Simulation summary

Task: estimate the r2SCAN result for a (110)-oriented surface of cubic F6K2Si (8.6 Å thick film).
Answer: specific surface energy 0.23 J/m²

Task: estimate the PBE result for a (311)-oriented surface of fcc Cu (4.3 Å thick film) (remark: doubtful: it includes the strain energy of another functional's geometry).
Answer: specific surface energy 1.80 J/m²
When Cu (Fm-3m) is measured, the mean surface energy is 1.65 J/m² (solid-vapor).

Q: What does revPBE+D3 give for a (0001)-oriented surface of beta-N4Si3 in P63/m (7.3 Å thick film)?
A: The specific surface energy is 3.08 J/m².
Measurements on N4Si3 (phase not stated) find a mean surface energy of 1.8 J/m² (clean powder surface).

Task: estimate the PBE result for ordered Ta0.75Nb0.25 in Fm-3m.
Answer: electronic DOS in a window of about ±0.4 eV centered on the Fermi energy 1.299 states/eV per atom

Q: What does PBE give for α-Ta?
A: The incompressibility is 196 GPa.
As measured, it has a bulk modulus of 191 GPa (bcc).

Q: What does LDA give for a two-dimensional (2D) nanosheet of GeSb2Te4 in R3m (2 ML)?
A: The calculated VBM–CBM gap is 0.00 eV.

Q: What does MACE-MPA-0 (machine-learned potential) give for a (11-20)-oriented surface of CuTa in R-3m (6.9 Å thick film)?
A: The specific surface energy is 1.86 J/m².

Q: What does PBEsol give for Br3Cl3Rb2Sn in Fmm2?
A: The effective mass of electrons is 0.46 m0.

Task: estimate the SCAN result for a (100)-oriented surface of As2In3P in C2 (18.9 Å thick film).
Answer: E_vac − E_VBM 5.11 eV

Q: What does PBEsol give for a two-dimensional (2D) nanosheet of ordered In0.5Ga0.5Se in R3m (3 ML)?
A: The calculated VBM–CBM gap is 0.67 eV.

Q: What does r2SCAN+rVV10 give for AuZr2 in I4/mmm?
A: The average Fermi velocity is 4.512 10⁵ m/s.

Task: estimate the HSE06@PBE result for a two-dimensional (2D) nanosheet of Hf2S6Zr in R-3 (2 ML).
Answer: EA 4.85 eV

Q: What does PBEsol give for Ga2AlNAs2 in I-4m2?
A: The a-axis lattice constant is 3.738 Å and the cell parameter along the c axis is 15.81 Å.

Q: What does RPBE+D3 give for a (010)-oriented surface of AlAs2In2P in Cm (6.3 Å thick film)?
A: The E_vac − E_VBM is 5.12 eV.

Task: estimate the HSE06+D3(BJ) result for the neutral sulfur self-interstitial in Li2S in I4/mmm (biaxially strained by -1% in the (001) plane, cell of 48 atoms).
Answer: calculated widest gap in the density of states around E_F 3.607 eV and calculated energy of the lowest unoccupied state relative to the highest occupied state 3.607 eV

Task: estimate the optB88-vdW result for a (11-20)-oriented surface of CdSb2Sn in P3m1 (4.6 Å thick film).
Answer: EA 4.18 eV

Task: estimate the PBEsol result for a (11-20)-oriented surface of KO3Sb in R-3 (5.4 Å thick film).
Answer: EA 3.69 eV

Q: What does PBE give for Ge4SiSn in P3m1?
A: The incompressibility is 56 GPa.

Task: estimate the r2SCAN result for a (110)-oriented slab of AlFe3 (thickness ≈ 8 Å).
Answer: electronic DOS in a window of about ±0.2 eV centered on the Fermi energy 0.777 states/eV per atom, spin polarization near the Fermi level -53.79 % and largest on-site spin moment 2.834 μB

Q: What does HSE06@PBE give for a two-dimensional (2D) nanosheet of rhombohedral MoS2 (2 ML) (remark: doubtful)?
A: The E_vac − E_VBM is 5.62 eV.
Experimentally, MoS2 (2H monolayer, P63/mmc) has an ionisation energy of 6.02 eV (monolayer, UPS).

Task: estimate the PBE result for AlLuO3 in R3c.
Answer: cell volume per atom 10.4 Å³/atom

Task: estimate the PBEsol result for a (110)-oriented surface of zinc-blende SeZn in F-43m (10.0 Å thick film).
Answer: EA 3.88 eV
Measurements on it find an electron affinity of 4.12 eV ((110) face, photoemission ionisation energy minus band gap).

Q: What does PET-OMat-S (machine-learned potential) give for Ga2InMn9 in P-62m?
A: The speed of sound (shear waves, polycrystal) is 3.051 km/s and the θ_D from the mean sound velocity is 425.8 K.

Q: What does PBEsol give for GeN2OSi in P21?
A: The E_f is -1.14 eV/atom.

Task: estimate the r2SCAN+D3(BJ) result for ordered GaTe0.25S0.25Se0.5 in P3m1.
Answer: effective mass of electrons 0.17 m0

Task: estimate the PBE result for a (010)-oriented surface of NbW in Cmmm (11.3 Å thick film).
Answer: WF 4.59 eV

Task: estimate the SevenNet-0 (machine-learned potential) result for CdSnTe2 in R-3m.
Answer: cell volume per atom 30.7 Å³/atom

Task: estimate the PBEsol result for CoNiPt2 in Pmmm.
Answer: calculated VBM–CBM gap 0.00 eV

Q: What does PBEsol give for a neutral P vacancy in a sheet of FePS3 (30-atom cell)?
A: The total spin moment per cell is 3 μB and the largest on-site spin moment is 0.503 μB.

Q: What does LDA give for ordered Mg0.5Zn0.5Sn0.5Ge0.5O3 in R3?
A: The calculated VBM–CBM gap is 2.51 eV.

Q: What does PBE+D3(BJ) give for a two-dimensional (2D) nanosheet of MoS4Se2W2 in Cm (1L)?
A: The cleavage energy E_cl is 0.56 J/m².

Q: What does r2SCAN give for a (010)-oriented surface of AlIn2P2Sb in Imm2 (6.4 Å thick film)?
A: The EA is 4.71 eV.